First-principles data

Crystal	Symmetry	Case	experiment	Functional	Result
SnSi5	P-3m1	-	-	PET-OMat-S (machine-learned potential)	volume 22.4 Å³/atom
Mn2AlGaGe2	Imma	spins alternating (110) planes	-	AM05	net magnetic moment 0.00 μB/atom
SrSiOSe2	P2_12_12_1, #19	-	-	DFT-PBEsol	elastic Debye temperature 251.4 K
intermetallic La2AgHg	Fm-3m, #225	-	-	PET-OMAD-S (machine-learned potential)	formation energy -0.50 eV/atom
CoSnAl2	Cmcm	-	-	DFT-r2SCAN	calculated band gap 0.00 eV
Heusler Co2MnGe	-	ε_biax = -2% in the (111) plane	unstrained Co2MnGe (L21, Fm-3m): saturation moment per atom 1.28 μB (spontaneous magnetisation at 4.2 or 5 K)	rVV10	net magnetic moment 1.25 μB/atom
sodium silver aluminum fluoride NaAg2AlF6	Fm-3m, #225	at a pressure of 6 GPa	-	DFT-PBEsol	mean electron effective mass 0.45 m_e
lead cadmium sulfide PbCdS2	I-42d, #122	-	-	DFT-r2SCAN	mean electron effective mass 0.54 m_e
Ti2Si2O7	C2/m	+0.75% uniaxial strain along [010]	-	DFT-PBEsol	density of states within about 0.4 eV of the Fermi level 0.475 states/eV per atom; spin polarisation near the Fermi level 75.03 %; largest spin moment on one atom 0.676 μB; energy relative to the unstrained cell 0.286 meV/atom; uniaxial stress, positive in tension 0.360 GPa
BaMn2Al2	I4/mmm	on the lattice of BaMn2Sn2	-	HSE12	calculated band gap 0.00 eV
A15 SnTa3	-	-	volume 18.36 Å³/atom (diffraction)	DFT-HSE06	volume 18.5 Å³/atom
potassium mercury chloride KHg2Cl5	Immm, #71	-	-	DFT-r2SCAN	volume 25.7 Å³/atom